Simulation summary

With DFT (LDA), we obtain for WC-type MoN in P-6m2 (+2.4% biaxial strain parallel to (0001)) an electronic DOS in a window of about ±0.2 eV centered on the Fermi energy of 0.543 states/eV per atom, a mean carrier speed at the Fermi energy of 6.151 10⁵ m/s, an E(ε) − E(0) of 23.70 meV per atom and an average in-plane stress (tensile positive) of 16.03 GPa.

With DFT (LDA), we obtain for Ga2Al3 in Immm an electronic DOS in a window of about ±0.2 eV centered on the Fermi energy of 0.382 states/eV per atom.

With PBE+U, we obtain for KCr4V3O12 in R-3 a V/N of 10.6 A^3/atom.

With DFT (PBE), we obtain for B2 MgAg in Pm-3m (at 8 GPa) an electronic DOS in a window of about ±0.2 eV centered on the Fermi energy of 0.258 states/eV per atom and a mean carrier speed at the Fermi energy of 13.49 10⁵ m/s.

In the lab, unstrained Sb2SeTe2 (R-3m) shows a = 4.188, c = 29.937 Å (302 K, diffraction). Calculations on tetradymite-type Sb2SeTe2 in R-3m (+2.4% uniaxial strain along [0001]) with PBE+D3(BJ) yield a lattice constant a of 4.166 angstrom, a c-axis lattice parameter of 30.01 angstrom, a D_calc of 6.381 g/cm³, a nearest-neighbor distance averaged over all atoms of 2.987 angstrom, a min. Se–1NN distance of 2.998 angstrom and a maximum distance from Se to its first-shell neighbors of 2.998 angstrom.

Calculations on MgCdSnGeO6 in R3 with DFT (LDA) yield an effective mass of electrons of 0.23 m_e.

Calculations on MnFe2CoPt8 in Pmm2 with WC yield a net magnetic moment μ of 1.21 Bohr magnetons per atom.

Calculations on Cs2YAgCl6 in Fm-3m (+2% biaxial strain in the (001) plane, other dimensions held) with PET-OMAD-S (machine-learned potential) yield an E(ε) − E(0) of 4.385 meV per atom and an average in-plane stress (tensile positive) of 1.088 GPa.

With DFT (LDA), we obtain for In3GaTe2Se2 in P3m1 (+0.5% uniaxial strain along [1-100]) an E(ε) − E(0) of 0.134 meV per atom and a uniaxial stress σ (positive in tension) of 0.258 GPa.

Calculations on TiNbRh4 in F-43m with DFT (PBEsol) (remark: doubtful) yield an electronic DOS in a window of about ±0.2 eV centered on the Fermi energy of 1.440 states/eV per atom.

With DFT (LDA), we obtain for ordered Ta0.5Nb0.5Co3 in P4/mmm (+1.6% biaxial strain parallel to (001), zero out-of-plane strain) an electronic DOS in a window of about ±0.2 eV centered on the Fermi energy of 1.123 states/eV per atom.

With DFT (PBE), we obtain for SrBaZr2O6 in P4/mmm (remark: without LO-TO splitting) a maximum zone-center phonon frequency (no LO-TO splitting) of 763 cm^-1.

With DFT (PBEsol), we obtain for Cu2InGaO4 in P2/m (remark: doubtful) a hole effective mass mh* harmonically averaged over directions of 1.072 m_e.

Calculations on Mo4S6SeTe in P3m1 with rev-vdW-DF2 (remark: doubtful: the gap is so narrow that the bands may be inverted) yield an effective mass of electrons of 0.64 m_e.

With DFT (r2SCAN), we obtain for ordered GaAs0.5Sb0.5 in P3m1 (at the lattice parameters of In2AsSb) an electronic DOS in a window of about ±0.2 eV centered on the Fermi energy of 0.051 states/eV per atom.

Calculations on TiNbN2 in P-6m2 with DFT (PBE) yield a net magnetic moment μ of 0.19 Bohr magnetons per atom.

In the lab, FeAs (Pnma) shows a band gap of 0 eV (metallic, no gap). Calculations on FeAs in P6_3/mmc with DFT (PBE) (remark: not the ground state) yield a theoretical band gap Eg of 0.00 eV.

With DFT (PBE), we obtain for LiMg14Sn in Amm2 a theoretical band gap Eg of 0.00 eV.

Calculations on OsGe in P2_13 (+1.6% biaxial strain parallel to (111)) with PET-OMAD-S+D3(BJ) (machine-learned potential) yield a lowest q = 0 optical phonon frequency ν_opt (minus sign if imaginary) of 97.52 cm^-1.

With DFT (PBEsol), we obtain for ordered In0.5Al0.5Sb in P3m1 a V/N of 31.8 A^3/atom.

Calculations on Mo2SSe3 in P3m1 (+2.4% uniaxial strain along [0001]) with PBE+D3(BJ) yield a lattice constant a of 3.239 angstrom, a c-axis lattice parameter of 25.69 angstrom, a D_calc of 6.559 g/cm³, a nearest-neighbor distance averaged over all atoms of 2.487 angstrom, a min. Se–1NN distance of 2.520 angstrom and a maximum distance from Se to its first-shell neighbors of 2.530 angstrom.

As measured, unstrained Fe2O3 (R-3c) has a volume of 10.06 Å³/atom (diffraction). Calculations on alpha-Fe2O3 (+4.5% biaxial strain parallel to (0001)) with DFT (r2SCAN) yield a V/N of 10.6 A^3/atom.

With hybrid DFT (HSE06), we obtain for MnNiCl2I2 in Cm (+2.4% uniaxial strain along [001]) a max. atomic spin moment ms of 4.543 μB.

With DFT (r2SCAN), we obtain for ZnInGaTe4 in C2 a V/N of 32.4 A^3/atom.

With MACE-MPA-0 (machine-learned potential), we obtain for LiGaTe2 in R3m a lowest q = 0 optical phonon frequency ν_opt (minus sign if imaginary) of 40.49 cm^-1.

Calculations on B6N5P in Cm with MACE-MPA-0 (machine-learned potential) yield a lowest q = 0 optical phonon frequency ν_opt (minus sign if imaginary) of 290.4 cm^-1.

With DFT (PBEsol), we obtain for CaZnSeTe in R3m (under 3 GPa) a (V − V0)/V0 of -4.955 %.

With PBEsol+D3(BJ), we obtain for GaAlP2N4 in Pmm2 (at the lattice parameters of GaAlB2N4) an electronic DOS in a window of about ±0.2 eV centered on the Fermi energy of 0.260 states/eV per atom.

With HSE06@PBE, we obtain for InAl3P2As2 in Pmm2 (+0.8% uniaxial strain along [100]) a theoretical band gap Eg of 1.87 eV.

With GW (G0W0 from LDA), we obtain for Be2AlN2Cl in P-6m2 a theoretical band gap Eg of 2.80 eV.

Calculations on Fe2GeS2Se in Pc (uniaxial [001] strain of -2.4%) with DFT (PBEsol) yield a lattice constant a of 5.690 angstrom, a length of lattice vector b of 5.644 angstrom, a c-axis lattice parameter of 5.574 angstrom, a D_calc of 6.531 g/cm³, a nearest-neighbor distance averaged over all atoms of 2.204 angstrom and a min. S–1NN distance of 2.115 angstrom.

When unstrained AlAs (cubic, F-43m) is measured, a = 5.66 Å (single crystal, 300 K). When unstrained AlAs (zincblende, F-43m) is measured, the density is 3.76 g/cm³ (calculated from lattice parameter). Calculations on AlAs (uniaxial [111] strain of -2%) with DFT (PBE) yield a lattice constant a of 5.710 angstrom, a D_calc of 3.637 g/cm³, a nearest-neighbor distance averaged over all atoms of 2.457 angstrom, a min. Al–1NN distance of 2.457 angstrom, a maximum distance from Al to its first-shell neighbors of 2.478 angstrom and an average lateral strain of 0.413 %.